| Crystal | Symmetry | Case | measured | Functional | Remark | Result |
|---|---|---|---|---|---|---|
| rocksalt YbO | - | - | YbO (Fm-3m): band gap = 0.25 eV (film, optical absorption) | HSE06+SOC | - | calculated band gap Eg 0.0 eV |
| tetragonal BaO2 | I4/mmm | - | volume = 16.52 Å³/atom (diffraction) | r2SCAN+rVV10 | - | volume 16 A^3/atom |
| rhombohedral ordered Sn1.5Ge1.5N4 | #146 | -2.4% biaxial strain in (0001), no Poisson relaxation | - | HSE06@PBE | - | calculated minimum direct energy gap 2.234 eV |
| orthorhombic MnLiPO4 | #62 | - | a = 10.456 Å (olivine, powder XRD, on the paper's own axes) | PBE+U | - | lattice parameter a 10.57 angstrom; b lattice parameter 6.166 angstrom; cell length c 4.788 angstrom |
| hexagonal ordered Hf0.5Zr0.5 | #187 | biaxially strained by +1% in the (0001) plane | - | LDA | - | volume 21 A^3/atom |
| ZrNb5N6 | R32 | +4.5% biaxial strain in the (10-10) plane, other dimensions held | - | GGA-PBEsol | doubtful: the average over energy may be far from the value at the Fermi level itself, and can even change the other way | near-Fermi-level density of states (DOS, window half-width ≈ 0.4 eV) 0.307 states/eV per atom |
| VRhCd2 | Fm-3m | - | - | MACE-MPA-0 (machine-learned potential) | - | volume 18 A^3/atom |
| GeSi2N4 | I-42d | - | - | r²SCAN | - | static εr 9 |
| cubic Sr2MgReO6 (strontium magnesium rhenium oxide) | #225 | - | - | GGA-PBEsol | - | net spin moment 0.1 μB/atom |
| ordered Sn0.5Ge0.5S | - | atomically thin sheet | - | MACE-MPA-0 (machine-learned potential) | doubtful: it includes the strain energy of another functional's geometry | ΔHf -0.3 eV per atom |
| vacancy-ordered double perovskite SnCs2Cl6 | - | - | volume = 30.78 Å³/atom (diffraction) | GGA-PBE | - | volume 35 A^3/atom |
| In4TeSeS2 | P3m1 | - | - | PBE+D3(BJ) | - | average distance from each atom to its closest neighbor 2.649 angstrom; lattice parameter a 4.032 angstrom; cell length c 16.64 angstrom; average nearest-neighbor distance at the 4-coordinate In site 2.687 angstrom |